| Compound | Symmetry | Case | Method | Result | experiment |
|---|---|---|---|---|---|
| MgScNO | Pbcm | at 4.5 GPa | HSE06 hybrid DFT | a-axis length 7.260 Å; cell parameter along the b axis 6.050 Å; unit-cell edge length c 4.356 Å; mass density 3.446 g/cm³; nearest-neighbor distance averaged over all atoms 2.030 Å; distance from nitrogen to the closest atom in its first coordination shell 2.067 Å | - |
| Pb2Ge3C | Cm | at 8 GPa | r2SCAN meta-GGA | a-axis length 12.99 Å; cell parameter along the b axis 3.915 Å; unit-cell edge length c 5.636 Å; mass density 8.226 g/cm³; nearest-neighbor distance averaged over all atoms 2.203 Å; distance from lead to the closest atom in its first coordination shell 2.252 Å | - |
| gamma-glycine (C2H5NO2) | P31 | - | HSE06+D3 | a-axis length 6.979 Å; unit-cell edge length c 5.449 Å; mass density 1.627 g/cm³; nearest-neighbor distance averaged over all atoms 1.118 Å; distance from hydrogen to the closest atom in its first coordination shell 1.031 Å; longest H–X distance (X = first-shell neighbor) 1.090 Å | a = 7.017, c = 5.485 Å (173 K, diffraction) |
| PtCoRhV | Pmmm | - | GGA-PBEsol | a-axis length 3.663 Å; cell parameter along the b axis 3.695 Å; unit-cell edge length c 3.779 Å; mass density 13.24 g/cm³; nearest-neighbor distance averaged over all atoms 2.601 Å | - |
| C15 Cr2Ti | - | - | r2SCAN meta-GGA | a-axis length 6.808 Å; mass density 6.394 g/cm³; nearest-neighbor distance averaged over all atoms 2.545 Å; distance from titanium to the closest atom in its first coordination shell 2.822 Å; longest Ti–X distance (X = first-shell neighbor) 2.948 Å | a = 6.943 Å |
| Cr6La6P17 | Fmm2 | - | GGA-PBE | a-axis length 14.69 Å; cell parameter along the b axis 14.70 Å; unit-cell edge length c 10.64 Å | - |
| OsMnCsO6 | P-31m | - | r2SCAN meta-GGA | a-axis length 5.156 Å; unit-cell edge length c 13.04 Å; mass density 5.244 g/cm³; nearest-neighbor distance averaged over all atoms 2.006 Å | - |
| CaSr5O6 | C2/m | -3% biaxial strain in the (010) plane | HSE06 hybrid DFT | a-axis length 6.069 Å; cell parameter along the b axis 11.06 Å; unit-cell edge length c 6.066 Å; mass density 4.967 g/cm³; nearest-neighbor distance averaged over all atoms 2.461 Å; distance from oxygen to the closest atom in its first coordination shell 2.403 Å | - |
| AlIn2N2As | P3m1 | +1% biaxial strain in the (0001) plane | r2SCAN meta-GGA | a-axis length 3.684 Å; unit-cell edge length c 18.12 Å; mass density 5.608 g/cm³; nearest-neighbor distance averaged over all atoms 2.123 Å; distance from arsenic to the closest atom in its first coordination shell 2.352 Å; longest As–X distance (X = first-shell neighbor) 2.674 Å | - |
| PdPt4FeSb | P4/mmm | - | r2SCAN meta-GGA | a-axis length 3.951 Å; unit-cell edge length c 7.451 Å; mass density 15.20 g/cm³; nearest-neighbor distance averaged over all atoms 2.709 Å | - |
| M-Nb2O5 | - | - | HSE06 hybrid DFT | a-axis length 20.39 Å; unit-cell edge length c 3.786 Å; mass density 4.486 g/cm³; nearest-neighbor distance averaged over all atoms 1.847 Å; distance from oxygen to the closest atom in its first coordination shell 1.759 Å; longest O–X distance (X = first-shell neighbor) 2.011 Å | a = 20.44, c = 3.832 Å (M, X-ray powder diffraction), density 4.4 g/cm³ (M, X-ray density) |
| VCo6Ge | P4/mmm | -1.5% biaxial strain in the (001) plane | GGA-PBEsol | a-axis length 3.499 Å; unit-cell edge length c 6.945 Å; mass density 9.318 g/cm³; nearest-neighbor distance averaged over all atoms 2.454 Å; distance from cobalt to the closest atom in its first coordination shell 2.448 Å; longest Co–X distance (X = first-shell neighbor) 2.482 Å | - |
| NbHf2AlO8 | I-4m2 | - | HSE06 hybrid DFT | a-axis length 6.703 Å; unit-cell edge length c 6.376 Å; mass density 7.013 g/cm³; nearest-neighbor distance averaged over all atoms 1.837 Å | - |
| AlW2Nb | I4/mmm | - | r2SCAN meta-GGA | a-axis length 4.501 Å; unit-cell edge length c 6.323 Å; mass density 12.64 g/cm³; nearest-neighbor distance averaged over all atoms 2.750 Å | - |
| 1T-HfSe2 | P-3m1 | +1.5% uniaxial strain along [1-100] | HSE06+D3 | a-axis length 3.776 Å; unit-cell edge length c 6.320 Å; mass density 7.223 g/cm³; nearest-neighbor distance averaged over all atoms 2.661 Å; distance from selenium to the closest atom in its first coordination shell 2.661 Å; longest Se–X distance (X = first-shell neighbor) 2.674 Å | unstrained HfSe2 (1T, P-3m1): a = 3.76 Å (single crystal, 20 K, electron diffraction in EELS spectrometer); unstrained HfSe2 (P-3m1): density 7.46 g/cm³ |
| Sc2Si4O11 | P-1 | at 6 GPa | r2SCAN+D3(BJ) | a-axis length 5.100 Å; cell parameter along the b axis 5.142 Å; unit-cell edge length c 9.385 Å; mass density 2.866 g/cm³; nearest-neighbor distance averaged over all atoms 1.652 Å; distance from oxygen to the closest atom in its first coordination shell 1.605 Å | - |
| ordered Ta0.8Nb0.2Mo | P4/mmm | - | r2SCAN meta-GGA | a-axis length 3.221 Å; unit-cell edge length c 16.08 Å; mass density 12.90 g/cm³; nearest-neighbor distance averaged over all atoms 2.787 Å; distance from niobium to the closest atom in its first coordination shell 2.786 Å; longest Nb–X distance (X = first-shell neighbor) 2.786 Å | - |
| Na2O | R-3m | - | r2SCAN meta-GGA | a-axis length 3.750 Å; unit-cell edge length c 24.16 Å; mass density 2.098 g/cm³; nearest-neighbor distance averaged over all atoms 2.320 Å; minimum pair distance r_min around Na sites 2.315 Å | Na2O (Fm-3m): density 2.395 g/cm³ |
| C18H12N4 | P-1 | at 2 GPa | HSE06+D3 | a-axis length 6.280 Å; cell parameter along the b axis 7.123 Å; unit-cell edge length c 7.753 Å; mass density 1.462 g/cm³; nearest-neighbor distance averaged over all atoms 1.138 Å; distance from hydrogen to the closest atom in its first coordination shell 1.079 Å | C18H12N4 (P-1): a = 6.389, b = 7.608, c = 8.311 Å (single crystal, 295 K, single-crystal X-ray diffraction, on the paper's own axes) |
| ordered TiSe1.5Te0.5 | P-6m2 | +1.2% uniaxial strain along [0001] | r2SCAN+D3(BJ) | a-axis length 3.537 Å; unit-cell edge length c 26.08 Å; mass density 5.411 g/cm³; nearest-neighbor distance averaged over all atoms 2.624 Å; distance from tellurium to the closest atom in its first coordination shell 2.744 Å; longest Te–X distance (X = first-shell neighbor) 2.744 Å | - |
| Al2Co2Ti | R3m | -2% uniaxial strain along [0001] | GGA-PBEsol | a-axis length 2.762 Å; unit-cell edge length c 29.38 Å; mass density 5.641 g/cm³; nearest-neighbor distance averaged over all atoms 2.440 Å; distance from cobalt to the closest atom in its first coordination shell 2.438 Å; longest Co–X distance (X = first-shell neighbor) 2.762 Å | - |
| Ni2PtCoSi4 | Pm | - | r2SCAN meta-GGA | a-axis length 5.207 Å; cell parameter along the b axis 3.361 Å; unit-cell edge length c 5.758 Å; mass density 7.969 g/cm³; nearest-neighbor distance averaged over all atoms 2.291 Å; lattice parameter β (conventional cell) 90.36 ° | - |
| GaB2N2P | P3m1 | - | r2SCAN meta-GGA | a-axis length 3.003 Å; unit-cell edge length c 15.00 Å; mass density 4.262 g/cm³; nearest-neighbor distance averaged over all atoms 1.723 Å | - |
| HfCu2SSe2 | C2/m | +2.4% uniaxial strain along [010] | HSE06 hybrid DFT | a-axis length 18.72 Å; cell parameter along the b axis 3.911 Å; unit-cell edge length c 6.773 Å; mass density 6.666 g/cm³; nearest-neighbor distance averaged over all atoms 2.409 Å; distance from selenium to the closest atom in its first coordination shell 2.410 Å | - |